Calculated properties

Task: estimate the DFT (LDA) result for wurtzite InN (P63mc).
Answer: mean atomic volume 15.0 Å3/atom
When InN (P63mc) is measured, the volume is 15.39 Å³/atom (diffraction).

Task: estimate the GW (G0W0 from PBE) result for lanthanum yttrium oxide (P3m1, no. 156) (+3% (0001) biaxial strain).
Answer: theoretical direct band gap 5.769 eV

Q: What does SevenNet-0 (machine-learned potential) give for Ru₉Rh (P-6m2, no. 187) (-3% (0001) biaxial strain)?
A: The strain-induced change in total energy is 12.08 meV/atom and the average of the two in-plane principal stresses (tension taken as positive) is -4.249 GPa.

Task: estimate the DFT-PBEsol result for barium ditelluride (I4/mcm, no. 140) (+2% (001) biaxial strain).
Answer: mean atomic volume 38.0 Å3/atom

Q: What does DFT (LDA) give for an atomically thin sheet of VPS₄?
A: The mean nearest-neighbour (NN) spacing is 2.097 Å, the geometric thickness (center to center of the outermost atoms) is 3.634 Å, the a-axis lattice constant is 6.591 Å, the lattice parameter b is 11.04 Å and the average of the 6 shortest interatomic distances from the V site is 2.365 Å.

Q: What does PBE+U give for HgFeF4 (I4/mcm)?
A: The maximum spin magnetic moment on a single atom is 3.790 μ_B.

Task: estimate the DFT-PBEsol result for NaSbO2 (P4mm) (+2% biaxial strain in the (110) plane, other dimensions held) (remark: doubtful).
Answer: average high-frequency dielectric constant 6.811 and mean long-wavelength refractive index 2.610

Task: estimate the DFT (LDA) result for ScAlN2 (R-3m) (+2% biaxial strain in the (0001) plane).
Answer: mean atomic volume 9.9 Å3/atom

Task: estimate the DFT-PBEsol result for NiIr2 (Immm).
Answer: N(E) within ~0.2 eV of EF 1.101 states/eV per atom and Fermi-surface average of vF 3.719 10⁵ m/s

Task: estimate the PET-OMat-S (machine-learned potential) result for ordered Hg₀.₂₅Zn₀.₇₅S₀.₇₅Se₀.₂₅ (P3m1, no. 156).
Answer: mean atomic volume 22.7 Å3/atom

Task: estimate the DFT-PBEsol result for calcite-type zinc carbonate (-2.4% uniaxial strain parallel to [0001]).
Answer: mean atomic volume 9.2 Å3/atom
Measurements on unstrained ZnCO3 (R-3c) find a volume of 9.39 Å³/atom (diffraction).

Q: What does DFT-PBE give for Mn₄ZnO₈ (C2/m, no. 12) (+2.4% (001) biaxial strain)?
A: The total magnetic moment per atom is 0.14 Bohr magnetons per atom.

Task: estimate the DFT-PBEsol result for a sheet of BN.
Answer: electron affinity (EA) 1.30 eV

Task: estimate the r2SCAN+D3(BJ) result for ordered W₀.₅Mo₀.₅S₂ (P-6m2, no. 187).
Answer: average high-frequency dielectric constant 11.75

Q: What does DFT-PBEsol give for Au₂HgSnSe₄ (I-42m, no. 121)?
A: The mean atomic volume is 27.2 Å3/atom.

Task: estimate the DFT-PBEsol result for PbCdSSe (R3m, no. 160) (under uniaxial strain of +2% in the [0001] direction, other dimensions fixed).
Answer: strain-induced change in total energy 2.761 meV/atom and σ_uniaxial (tensile > 0) 1.821 GPa

Q: What does DFT-PBEsol give for Nb₃W₃Zn₄ (Amm2, no. 38)?
A: The N(E) within ~0.2 eV of EF is 0.401 states/eV per atom.

Task: estimate the PET-MAD-S 1.6 (machine-learned potential) result for Na₄BaN₂ (I4₁/amd, no. 141) (remark: without LO-TO splitting).
Answer: maximum zone-center phonon frequency (no LO-TO splitting) 489 1/cm

Q: What does revPBE give for NiHfO₃ (R3c, no. 161) (at the lattice parameters of NiTiO₃)?
A: The maximum spin magnetic moment on a single atom is 1.414 μ_B.

Q: What does DFT-HSE06 give for an atomically thin sheet of ordered W₀.₅Mo₀.₅Te₂?
A: The IP is 5.09 eV.

Q: What does DFT (LDA) give for ordered In₀.₅Ga₀.₅AlO₃ (Cm, no. 8) (+0.5% (001) biaxial strain)?
A: The me* is 0.30 mₑ.

Q: What does DFT-PBE give for D022 tantalum trialuminide (I4/mmm, no. 139) (+2% uniaxial strain parallel to [001])?
A: The mean atomic volume is 16.2 Å3/atom.
In the lab, unstrained TaAl3 (I4/mmm) shows a volume of 15.75 Å³/atom (293 K, diffraction).

Q: What does DFT-PBE give for ordered PtPdGe₀.₅Si₁.₅ (Pm, no. 6)?
A: The mean atomic volume is 15.6 Å3/atom.

Q: What does PBE+SOC give for an atomically thin sheet of nickel(II) selenide (under an in-plane biaxial strain of +2%)?
A: The electron work function is 4.51 eV.